tetragonal barium lead strontium oxide (Ba₂PbSrO₄) (space group P4/mmm, #123) by GGA-PBEsol -> cell volume per atom 18.9 Å³/atom
Ni9InSb2 (space group P-3m1) by SOGGA11 -> cell volume per atom 13.9 Å³/atom
Hf4Al (space group I4/m) by r2SCAN+D3(BJ) -> cell volume per atom 20.6 Å³/atom
monoclinic ordered Zr₀.₅Ti₀.₅Te₂ (space group P2/m, #10) by BEEF-vdW -> cell volume per atom 30.2 Å³/atom
Ga2Al2BAs5 (space group R3m), +1% biaxial strain in the (10-10) plane by GFN1-xTB (tight binding) -> cell volume per atom 21.1 Å³/atom
orthorhombic intermetallic Au₃Pd (space group Pmm2, #25) by PET-MAD-S 1.6 (machine-learned potential) -> cell volume per atom 17.1 Å³/atom
orthorhombic ruthenium nickel platinum oxide (Ru₂NiPtO₈) (space group Immm, #71) by PET-OMat-S (machine-learned potential) -> cell volume per atom 10.8 Å³/atom
monoclinic ordered GeS₀.₇₅Te₀.₂₅ (space group C2/m, #12) by DFT-LDA -> cell volume per atom 20.7 Å³/atom
tetragonal magnesium oxide (MgO) (space group P4₂/mnm, #136) by PET-OMat-S (machine-learned potential) -> cell volume per atom 12.8 Å³/atom; vs observed: MgO (Fm-3m): volume 9.34 Å³/atom (diffraction)
tetragonal MgGeN₂ (space group I4̄2d, #122) by vdW-DF -> cell volume per atom 12.6 Å³/atom
BeO (space group F-43m) by SevenNet-0 (machine-learned potential) -> cell volume per atom 7.0 Å³/atom; vs observed: BeO (P63mc): volume 6.90 Å³/atom (diffraction)
orthorhombic zinc tin oxide (ZnSnO₃) (space group Amm2, #38) by rigid-ion Morse (force field) -> cell volume per atom 16.6 Å³/atom
hexagonal intermetallic PbAgBi (space group P6₃mc, #186) by HSE06 hybrid DFT -> cell volume per atom 28.1 Å³/atom
tetragonal silver mercury tin selenide (Ag₂HgSnSe₄) (space group I4̄2m, #121) by PET-MAD-S 1.6 (machine-learned potential) -> cell volume per atom 28.2 Å³/atom; vs observed: Ag2HgSnSe4 (Pmn21): volume 27.13 Å³/atom (diffraction)
stannite Ag₂CdGeSe₄ (space group I4̄2m, #121) by PET-OMAD-S (machine-learned potential) -> cell volume per atom 25.7 Å³/atom
cubic potassium niobium selenide (K₃NbSe₄) (space group I4̄3m, #217) by r2SCAN-L -> cell volume per atom 32.0 Å³/atom